Simulation summary

Crystal; Symmetry; System; Method; Remark; Result; experiment
Cu2ZnSnS4; I-42m; (001) in-plane biaxial strain of +1.6%; CHGNet 0.3.0 (machine-learned potential); -; volume 20.4 Å³ per atom; unstrained Cu2ZnSnS4 (I-4): volume 20.02 Å³/atom (293 K, diffraction)
Y2Sc3N5; C2/m; -; LDA; -; calculated band gap 0.00 eV; -
InGaAsSb; Pmm2; (001) in-plane biaxial strain of +1.5%; PET-OMAD-S (machine-learned potential); without LO-TO splitting; highest zone-center phonon 214 cm⁻¹; -
Ti3VO8; C2/m; -; SevenNet-l3i5 (machine-learned potential); -; "shear modulus (Hill average) 90.63 GPa; Young's modulus (Hill average) 238.7 GPa"; -